{"formula": "copper gallium bismuth telluride CuGa₃Bi₂Te₂", "sg": "P4̄m2", "xc": "DFT (PBEsol)", "formation energy from the elements [eV/atom]": -0.1}
{"formula": "ordered ZrTa₀.₅Nb₀.₅Ge", "sg": "P4̄m2", "xc": "HSE06 hybrid DFT", "mean atomic volume [A^3/atom]": 18}
{"formula": "Te", "sg": "P3₁21", "case": "1 GPa", "xc": "B1WC", "mean atomic volume [A^3/atom]": 32, "measured": "Te (P3121) at ambient pressure: volume 34.00 Å³/atom (diffraction)"}
{"formula": "Ca3WO6", "sg": "C2/m", "case": "+3% uniaxial strain along [100]", "xc": "r2SCAN meta-GGA", "total energy per atom referenced to zero strain [meV atom⁻¹]": 6.974, "σ (uniaxial, tension positive) [GPa]": 5.627}
{"formula": "intermetallic RhPd₅", "sg": "P4/mmm", "case": "(100) biaxial strain, ε = -1%", "xc": "r2SCAN meta-GGA", "mean atomic volume [A^3/atom]": 15}
{"formula": "In₂Al₅P₃As₄", "sg": "R3m", "case": "-4.5% [0001] uniaxial strain, lateral dimensions fixed", "xc": "DFT (PBEsol)", "lowest optical phonon frequency at Γ (imaginary shown as negative) [cm⁻¹]": 34.33, "direction-averaged optical dielectric constant": 9.577, "static refractive index n(0) averaged over directions": 3.095}
{"formula": "intermetallic SrScAg₅", "sg": "I4̄m2", "xc": "r2SCAN meta-GGA", "mean atomic volume [A^3/atom]": 21}
{"formula": "ordered Cd₀.₇₅Hg₀.₂₅S₀.₅Se₀.₅", "sg": "R3m", "case": "+3% equibiaxial strain in (101̄0), other strain components zero", "xc": "DFT (PBEsol)", "lowest optical phonon frequency at Γ (imaginary shown as negative) [cm⁻¹]": 25.87}
{"formula": "Cs2NaIrCl6", "sg": "Fm-3m", "xc": "DFT (PBEsol)", "formation energy from the elements [eV/atom]": -1.5}
{"formula": "iron cobalt telluride FeCoTe₂", "sg": "P3̄m1", "xc": "PET-OMat-S (machine-learned potential)", "maximum zone-centre phonon frequency ω_max of the modelled cell [cm⁻¹]": 216.9, "mixing energy relative to CoTe and FeTe in the P63/mmc structure [meV atom⁻¹]": 17.95}
{"formula": "ZrSiP2", "sg": "Pm", "xc": "DFT (PBEsol)", "mean density of states in a window of roughly ±0.2 eV centred on EF [states/eV per atom]": 0.032, "Hill shear modulus [GPa]": 90.06, "Young's modulus (Voigt–Reuss–Hill average) [GPa]": 218.6, "Poisson's ratio (Hill)": 0.213, "longitudinal wave velocity of the polycrystalline aggregate [km/s]": 7.335, "transverse acoustic velocity vT in polycrystalline form [km/s]": 4.428}
{"formula": "antiperovskite La3InO", "sg": "Pm-3m", "case": "at 1.5 GPa", "xc": "WC", "calculated electronic band gap [eV]": 0.0, "measured": "La3InO (perovskite, Pm-3m) at ambient pressure: band gap 0 eV (a metal, no gap)"}
{"formula": "MgZn7O8", "sg": "P3m1", "case": "+3% biaxial strain in the (0001) plane", "xc": "r2SCAN meta-GGA", "remark": "without LO-TO splitting", "highest phonon wavenumber at q = 0 (without LO–TO splitting) [cm⁻¹]": 529}
{"formula": "HfZrPtSe6", "sg": "P3m1", "case": "+1.12% shear strain between [11-20] and [1-100]", "xc": "rVV10", "calculated electronic band gap [eV]": 0.0}
{"formula": "RaBi2O6", "sg": "P-31m", "xc": "DFT (PBEsol)", "formation energy from the elements [eV/atom]": -1.4}
{"formula": "In4N2PSb", "sg": "P3m1", "case": "-2% biaxial strain in the (0001) plane", "xc": "r2SCAN meta-GGA", "⟨σ∥⟩ (tension positive) [GPa]": -2.412}